Ga1 Zr2 [P63/mmc] by MACE-MPA-0 (machine-learned potential) → formation enthalpy -0.44 eV atom⁻¹ [experimental value: Ga1 Zr2 (I4/mcm): formation enthalpy = -160.2 kJ/mol (powder, high-temperature direct synthesis calorimetry)]
La4N2Te3 [C2/c] by rev-vdW-DF2 (remark: doubtful: it includes the strain energy of another functional's geometry) → formation enthalpy -1.70 eV atom⁻¹
Ga4NP2Bi [R3m] by HSE06 → formation enthalpy -0.06 eV atom⁻¹
Ge1 Pt1 S2 Se1 [C2/m] by rVV10 → formation enthalpy -0.39 eV atom⁻¹
Ti6IrSb [Pm-3] by optB88-vdW → formation enthalpy -0.45 eV atom⁻¹
double perovskite Ba2ScNbO6 by SevenNet-l3i5 (machine-learned potential) → formation enthalpy -3.07 eV atom⁻¹
Ba1 Mg1 Zn2 [Amm2] by MACE-MPA-0 (machine-learned potential) → formation enthalpy -0.10 eV atom⁻¹
Mo1 Pb1 Se4 [I41/a] by PBEsol → formation enthalpy -0.20 eV atom⁻¹
C1 Gd3 [Immm] by r²SCAN → formation enthalpy -0.22 eV atom⁻¹
Li2 Sb1 Se2 Te2 Y1 [P2/m] by PET-OMAD-S (machine-learned potential) → formation enthalpy -0.98 eV atom⁻¹
Ag1 S4 Sn2 Y1 [P2/m] by TM → formation enthalpy -0.88 eV atom⁻¹
Ge1 Sc3 [Pm-3m] by HSE06 → formation enthalpy -0.36 eV atom⁻¹
I1 Mn1 O2 Sb1 [P21/m] by PBEsol (remark: not the ground state) → formation enthalpy -1.10 eV atom⁻¹
Al1 Au5 Mg1 [P4/mmm] by PBEsol → formation enthalpy -0.37 eV atom⁻¹
BeAg2I2Br2 [Fmm2] by LDA (remark: doubtful: it includes the strain energy of another functional's geometry) → formation enthalpy -0.69 eV atom⁻¹
LaZr2Zn [P4/mmm] by r²SCAN → formation enthalpy -0.04 eV atom⁻¹